Simulation summary

* cubic AlFeCo2 in Fm-3m, substitutional Cu impurity at the Co site, 1 in 16: PBEsol+DMFT largest persistent d-electron local moment in the paramagnet 2.551 μB, highest instantaneous on-site magnetic moment of the d electrons 2.765 μB
* cubic IrNb3 in Pm-3n, substitutional Pt impurity at the Ir site, 25% Pt: HSE06 mean density of states in a window of roughly ±0.4 eV centred on EF 0.589 states/eV per atom
* triclinic Sn5Ge6Si5 in P1, neutral Ge vacancy defect (site 2 of 6), 32-atom cell, from the pure elements: LDA (remark: doubtful: it includes the strain energy of another functional's geometry) defect formation enthalpy ΔHf 1.9 eV
* monoclinic Ga2Sc2GeO8 in C2/m, neutral O vacancy defect (next to 3 Ga and 1 Sc), 26-atom cell, from the pure elements: LDA (remark: doubtful: it includes the strain energy of another functional's geometry) defect formation enthalpy ΔHf 5.3 eV
* monoclinic Ge2Si2C in Cm, neutral Ge vacancy defect (next to 1 C), 50-atom cell, from the pure elements: r²SCAN+SOC (remark: doubtful: it includes the strain energy of another functional's geometry) defect formation enthalpy ΔHf 2.4 eV
* tetragonal SnGa4Zn3Ca2 in P-4m2, neutral Ga vacancy defect (site 2 of 3), 30-atom cell: HSE12s mean density of states in a window of roughly ±0.4 eV centred on EF 0.241 states/eV per atom
* NaCl-type indium arsenide: MACE-MPA-0 (machine-learned potential) mean atomic volume 23 Å³ per atom [experiment: InAs (F-43m): volume = 27.79 Å³/atom (diffraction)]
* (100)-oriented orthorhombic InRh3 surface in Pmmn, 4.5 Å film: HSE06 (remark: doubtful: it includes the strain energy of another functional's geometry) E_surf 1.4 J/m²
* rhombohedral lithium azide in R-3m, substitutional O impurity at the N site (1-fold site), 1 in 24: BEEF-vdW total magnetic moment per cell 0.998 μB
* triclinic Pb2NaLiBr5Cl in P1: PET-OMat-S+D3(BJ) (machine-learned potential) polycrystalline shear modulus in the Voigt-Reuss-Hill approximation 7.37 GPa, aggregate Young's modulus Y (VRH) 19.80 GPa, highest Gamma-point phonon wavenumber of the calculated cell 243.2 cm⁻¹, formation energy referenced to the R3 phases of LiNaPb2Cl6 and LiNaPb2Br6 0.271 meV atom⁻¹, isotropic Poisson ratio (VRH) 0.343, longitudinal wave speed cL in a polycrystal 2.508 km/s
* rhombohedral FeLa2LiO6 in R-3, substitutional Pd impurity at the Li site, 1 in 4: HSE06 (remark: not the ground state) calculated largest Eg near the Fermi energy 2.367 eV, calculated electronic gap between occupied and empty levels 2.367 eV, total magnetic moment per cell 15 μB, maximum site-projected spin moment 3.352 μB
* orthorhombic CdZnCu4Ge2Se8 in Amm2: MS2 (remark: doubtful: it includes the strain energy of another functional's geometry) formation energy referenced to the Fmm2 phases of Cu2ZnGeSe4 and Cu2CdGeSe4 3.552 meV atom⁻¹
* In2STe2 in Fdd2, neutral Ne interstitial, 30-atom cell: HSE06 calculated largest Eg near the Fermi energy 1.861 eV, calculated electronic gap between occupied and empty levels 1.861 eV
* MnCo5 in P4/mmm: PBEsol (remark: doubtful) calculated energy band gap 0.0 eV
* Co5Pt2Ni in R3m: PET-OMat-S (machine-learned potential) K0 210 GPa
* MgO in Fm-3m, V substituting for Mg, 1 in 27: r²SCAN+D3(BJ) total magnetic moment per cell 3 μB, maximum site-projected spin moment 2.356 μB
* orthorhombic AlAu2Ba6 in Fmmm: HSE06 (remark: doubtful: it includes the strain energy of another functional's geometry) ΔEf -0.4 eV atom⁻¹
* (110)-oriented tetragonal NbTiZr2N4 surface in P4mm, 6.7 Å film: PBEsol calculated energy band gap 0.0 eV
* NaCl-type neodymium nitride: PET-OMat-S (machine-learned potential) mean atomic volume 17 Å³ per atom [experiment: volume = 17.18 Å³/atom (diffraction)]
* monoclinic Ni2Zn10Ag15Au6 in Cm, close pair: r²SCAN+rVV10 (remark: doubtful: it includes the strain energy of another functional's geometry) pair binding energy (negative = bound) 0.231 eV
* rhombohedral Zr3ScO in R-3m, substitutional Hf impurity at the Zr site, 1 in 21: PBEsol ΔE_sub 0.2 eV
* tetragonal LaOBiS2: r²SCAN+D3(BJ) mean atomic volume 23 Å³ per atom
* (110)-oriented cubic AlGaCo2 surface in Fm-3m, 4.0 Å film: PBEsol+DMFT largest persistent d-electron local moment in the paramagnet 0.593 μB, highest instantaneous on-site magnetic moment of the d electrons 1.461 μB, m*/m_band 2.151
* tetragonal Co2YGe2 in P4/nmm: MACE-MPA-0 (machine-learned potential) lowest optical-branch frequency at the BZ center (negative for an imaginary mode) 77.18 cm⁻¹